With HSE12s, we obtain for LiNbRhTl (F-43m) a calculated band-gap energy of 1.18 eV.
When PdCu (Pm-3m) is measured, the volume is 13.34 Å³/atom (diffraction). Calculations on B2 PdCu (#221) with HSE06 yield a volume per atom of 13.5 Å3/atom.